According to DFT-HSE06, Bi at the Si position (Bi_Si) (site 2 of 2) in Al9FeMg3Si5 (P31m) (1 in 15) has a density of states N(E) averaged over approximately E_F ± 0.4 eV of 0.190 states/eV per atom.

According to DFT-PBEsol, Ir at the Hg position (Ir_Hg) in cinnabar (mercury(II) sulfide) (P3_221) (1 in 12) has a total spin magnetic moment of the cell of 1 μB and a maximum site-projected spin moment of 0.489 μB.

At the DFT-PBEsol level, Ga at the B position (Ga_B) in B2CuRh5Sc2 (P4/mbm) (1 in 8) shows a substitution energy of 1.2 eV.

At the r2SCAN+D4 level, the neutral Ar interstitial (Ar_i) in BiCl6Cu2K (P-1) (30-atom cell, from the pure elements) (remark: doubtful: it includes the strain energy of another functional's geometry) shows a formation enthalpy of 0.5 eV.

According to DFT-r2SCAN, the neutral Sr vacancy (V_Sr) in Ag2GaSnSr (Imm2) (25-atom cell) has a density of states N(E) averaged over approximately E_F ± 0.4 eV of 0.368 states/eV per atom.

According to DFT-PBEsol, the (001) facet of Cu4InPd7 (P-1) (19.8 Å film) has a work function of 5.1 eV.

According to DFT-HSE06, In5Lu3 (Cmmm) has a ΔE_f of -0.4 eV/atom.

According to DFT (LDA), rock salt muriate of potash has a polycrystalline P-wave velocity of 4.259 km/s, a transverse wave speed c_T in a polycrystalline solid of 2.313 km/s and a θ_D^el of 252.9 K. As measured, KCl (Fm-3m) has a longitudinal speed of sound of 3.933 km/s (rock salt, 295 K, Hill average from single-crystal elastic constants, ultrasonic pulse), a transverse speed of sound of 2.19 km/s (300 K, isotropic average from single-crystal constants) and a Debye temperature of 233 K (calorimetric, near 0 K, from T^3 law).

At the DFT-HSE06 level, MgRh2Ta (P4/mmm) shows a calculated bandgap energy of 0.0 eV.

According to HSE03, CaNiCu4 (P-6m2) has an incompressibility of 92 GPa.

According to optB88-vdW, the (110) surface of In2AlAs3 (Cmc21) (4.1 Å film) (remark: doubtful: it includes the strain energy of another functional's geometry) has a surface formation energy of 0.5 J m-2.

At the DFT-r2SCAN level, B at the C position (B_C) in CClO2Pb (C2/m) (1 in 8) (remark: doubtful) shows a calculated width of the largest electronic gap close to E_F of 1.512 eV.

At the DFT-HSE06 level, KN2Ta (I-42d) shows a calculated width of the largest electronic gap close to E_F of 3.684 eV and a calculated E_gap (HOMO-LUMO) of 3.684 eV. Experiment gives KN2Ta (Pbca) a band gap of 2.5 eV (powder, diffuse reflectance).

At the DFT-PBEsol level, Fe substituting for Cr (site 3 of 3) in MoCr7 (R-3m) (1 in 28) shows a density of states N(E) averaged over approximately E_F ± 0.4 eV of 0.857 states/eV per atom, a spin polarisation in the vicinity of the Fermi level of 4.10 %, a total spin magnetic moment of the cell of 2.034 μB and a maximum site-projected spin moment of 1.671 μB.

According to DFT-HSE06, the (10-10) facet of CdGa2HfO6 (P-3m1) (11.9 Å film) has a calculated bandgap energy of 2.8 eV.

According to DFT-r2SCAN, the (001) facet of O4SbSc (P2_1/c) (5.3 Å film) has a surface formation energy of 1.5 J m-2.